{"compound": "Sb2O5", "space_group": "P21/c", "expt.": "Sb2O5 (C2/c): density = 6.7 g/cm³", "method": "DFT-r2SCAN", "theoretical density [g/cc]": 6.706, "⟨d_NN⟩ [Å]": 1.939, "a-axis length [Å]": 9.793, "b-axis lattice constant [Å]": 4.848, "c [Å]": 7.208, "β (conventional cell) [°]": 110.5}
{"compound": "TaSSe", "space_group": "P-3m1", "system": "P-3m1 ordering, 10% unlike pairs", "method": "PBE+D3(BJ)", "theoretical density [g/cc]": 8.150, "⟨d_NN⟩ [Å]": 2.509}
{"compound": "RuCo", "space_group": "R-3m", "method": "DFT-PBEsol", "remark": "not the ground state", "theoretical density [g/cc]": 11.13, "⟨d_NN⟩ [Å]": 2.548, "a-axis length [Å]": 2.582, "c [Å]": 12.40, "shortest interatomic distance involving Ru [Å]": 2.548}
{"compound": "MgCuO2", "space_group": "R-3m", "method": "DFT-PBE", "theoretical density [g/cc]": 5.125, "⟨d_NN⟩ [Å]": 2.121, "a-axis length [Å]": 3.033, "c [Å]": 14.62, "shortest interatomic distance involving Cu [Å]": 2.159}
{"compound": "Al4TeSe2S", "space_group": "P3m1", "method": "PBE+D3(BJ)", "theoretical density [g/cc]": 3.507, "⟨d_NN⟩ [Å]": 2.473, "a-axis length [Å]": 3.772, "c [Å]": 16.36, "mean distance between the aluminum site and the 4 closest atoms [Å]": 2.499}
{"compound": "NaSbOSe", "space_group": "R3m", "method": "DFT-PBEsol", "theoretical density [g/cc]": 5.221, "⟨d_NN⟩ [Å]": 2.542, "a-axis length [Å]": 3.708, "c [Å]": 19.21, "mean distance between the sodium site and the 6 closest atoms [Å]": 2.788}
{"compound": "Cr2PGe", "space_group": "P-6m2", "method": "DFT-PBE", "theoretical density [g/cc]": 6.627, "⟨d_NN⟩ [Å]": 2.347, "a-axis length [Å]": 3.028, "c [Å]": 6.552, "mean distance between the germanium site and the 6 closest atoms [Å]": 2.501}
{"compound": "ScGe2SbTe5", "space_group": "P3m1", "method": "rev-vdW-DF2", "theoretical density [g/cc]": 6.011, "⟨d_NN⟩ [Å]": 2.932, "a-axis length [Å]": 4.215, "c [Å]": 17.06, "mean distance between the scandium site and the 6 closest atoms [Å]": 2.951}
{"compound": "CuAgN2O4", "space_group": "Cm", "method": "DFT-PBE", "theoretical density [g/cc]": 3.350, "⟨d_NN⟩ [Å]": 1.446, "c [Å]": 7.671, "β (conventional cell) [°]": 104.7, "mean distance between the copper site and the 6 closest atoms [Å]": 2.421}
{"compound": "rock-salt HfC", "space_group": "Fm-3m", "system": "-1% biaxial strain in the (001) plane", "expt.": "unstrained HfC (rocksalt, Fm-3m): density = 12.3 g/cm³ (298 K)", "method": "DFT-PBE", "theoretical density [g/cc]": 12.77, "⟨d_NN⟩ [Å]": 2.303, "shortest C–neighbor distance in the first coordination shell [Å]": 2.303, "longest C–neighbour distance in the first coordination sphere [Å]": 2.336, "out-of-plane strain ε_⊥ for the (001) orientation [%]": 0.411}
{"compound": "Cd4S3Se", "space_group": "P-43m", "system": "+1% uniaxial strain along [110]", "method": "DFT-PBE", "theoretical density [g/cc]": 4.792, "⟨d_NN⟩ [Å]": 2.589, "shortest Cd–neighbor distance in the first coordination shell [Å]": 2.579, "longest Cd–neighbour distance in the first coordination sphere [Å]": 2.663, "mean transverse normal strain [%]": -0.351}
{"compound": "zinc-blende GaSb", "space_group": "F-43m", "expt.": "density = 5.62 g/cm³ (zincblende), a = 6.095 Å (zincblende, 77 K)", "method": "DFT-PBE", "theoretical density [g/cc]": 5.309, "⟨d_NN⟩ [Å]": 2.689, "a-axis length [Å]": 6.211, "mean distance between the gallium site and the 4 closest atoms [Å]": 2.689}
{"compound": "SrSnO3", "space_group": "Cmcm", "expt.": "SrSnO3 (orthorhombic, Pnma): density = 6.56 g/cm³ (powder, X-ray density)", "method": "DFT-r2SCAN", "theoretical density [g/cc]": 6.346, "⟨d_NN⟩ [Å]": 2.173, "a-axis length [Å]": 3.194, "b-axis lattice constant [Å]": 10.80, "c [Å]": 7.719, "shortest interatomic distance involving Sn [Å]": 2.058}
{"compound": "PtPdTi2Ge4", "space_group": "Pm", "method": "DFT-PBE", "theoretical density [g/cc]": 8.408, "⟨d_NN⟩ [Å]": 2.603, "a-axis length [Å]": 5.725, "b-axis lattice constant [Å]": 3.698, "c [Å]": 6.416, "β (conventional cell) [°]": 90.04}
{"compound": "L21 AuAgZn2", "expt.": "a = 6.296 Å (diffraction)", "method": "DFT-PBE", "theoretical density [g/cc]": 11.23, "⟨d_NN⟩ [Å]": 2.755, "a-axis length [Å]": 6.362, "mean distance between the silver site and the 8 closest atoms [Å]": 2.755}
{"compound": "ordered Si0.5Ge2.5P4", "space_group": "Pm", "method": "DFT-PBE", "theoretical density [g/cc]": 3.250, "⟨d_NN⟩ [Å]": 2.330, "a-axis length [Å]": 9.886, "b-axis lattice constant [Å]": 3.803, "c [Å]": 9.957, "β (conventional cell) [°]": 119.3}
{"compound": "filled skutterudite NaFe4Sb12", "system": "(001) in-plane biaxial strain of +1.5%", "method": "DFT-PBE", "theoretical density [g/cc]": 7.103, "⟨d_NN⟩ [Å]": 2.623, "shortest Sb–neighbor distance in the first coordination shell [Å]": 2.557, "longest Sb–neighbour distance in the first coordination sphere [Å]": 2.594, "out-of-plane strain ε_⊥ for the (001) orientation [%]": -0.617}
{"compound": "Lu6ZnGeC2", "space_group": "P4/mmm", "method": "DFT-PBEsol", "theoretical density [g/cc]": 9.994, "⟨d_NN⟩ [Å]": 2.512, "a-axis length [Å]": 4.646, "c [Å]": 9.330, "mean distance between the germanium site and the 12 closest atoms [Å]": 3.305}
{"compound": "PdPtS2", "space_group": "Pmmm", "system": "Pmmm ordering, 33% unlike pairs", "method": "DFT-PBE", "theoretical density [g/cc]": 7.919, "⟨d_NN⟩ [Å]": 2.337, "a-axis length [Å]": 3.534, "b-axis lattice constant [Å]": 6.132, "c [Å]": 10.61}
{"compound": "GeSSe", "space_group": "P3m1", "expt.": "GeSSe (α): density = 4 g/cm³", "method": "PBE+D3(BJ)", "theoretical density [g/cc]": 4.894, "⟨d_NN⟩ [Å]": 2.480, "a-axis length [Å]": 3.505, "c [Å]": 5.858, "mean distance between the germanium site and the 6 closest atoms [Å]": 2.495}
{"compound": "Mo3Ag", "space_group": "Pm-3m", "method": "DFT-PBEsol", "theoretical density [g/cc]": 10.70, "⟨d_NN⟩ [Å]": 2.790, "a-axis length [Å]": 3.945, "mean distance between the silver site and the 12 closest atoms [Å]": 2.790}
{"compound": "Hf2Nb2CrC5", "space_group": "R3m", "method": "DFT-PBEsol", "theoretical density [g/cc]": 9.940, "⟨d_NN⟩ [Å]": 2.199, "a-axis length [Å]": 3.163, "c [Å]": 37.87, "mean distance between the chromium site and the 6 closest atoms [Å]": 2.113}
{"compound": "D022 TiAl3", "expt.": "density = 3.4 g/cm³, a = 3.85, c = 8.59 Å (D0_22)", "method": "DFT-PBEsol", "theoretical density [g/cc]": 3.433, "⟨d_NN⟩ [Å]": 2.699, "a-axis length [Å]": 3.816, "c [Å]": 8.558, "mean distance between the titanium site and the 12 closest atoms [Å]": 2.811}
{"compound": "Mo", "space_group": "Im-3m", "system": "+2.4% biaxial strain in the (001) plane", "expt.": "unstrained Mo (cubic, Im-3m): density = 10.2 g/cm³", "method": "DFT-PBE", "theoretical density [g/cc]": 9.793, "⟨d_NN⟩ [Å]": 2.766, "shortest Mo–neighbor distance in the first coordination shell [Å]": 2.766, "longest Mo–neighbour distance in the first coordination sphere [Å]": 2.766, "out-of-plane strain ε_⊥ for the (001) orientation [%]": -1.487}